When Bi2Te2Se (alloy, R-3m) is measured, the bulk modulus is 38.3 GPa (synchrotron powder diffraction). Bi2Te2Se (space group #12) was studied in GFN1-xTB (tight binding), where its bulk elastic modulus equals 61 GPa. CaLaZnIn (space group #216) was studied in PBEsol, where its bulk elastic modulus equals 47 GPa. Within r2SCAN, CsBr2 (space group C2/m) is found to have a bulk elastic modulus of 10 GPa. Within SevenNet-l3i5+D3(BJ) (machine-learned potential), K5AuI4 (space group #139) is found to have a bulk elastic modulus of 13 GPa.